According to GGA-PBEsol, hexagonal Fe3Sn (+1.8% shear deformation between [11-20] and [0001]) has a magnetization M of 1.64 Bohr magnetons per atom. In the lab, unstrained Fe3Sn (P63/mmc) shows a saturation moment per atom of 1.7 μB (single crystal, 2 K, SQUID magnetometry). At the LDA level, Y2AgSn (space group Fm-3m) (remark: without LO-TO splitting) shows an ω_max(Γ) of 160 cm⁻¹.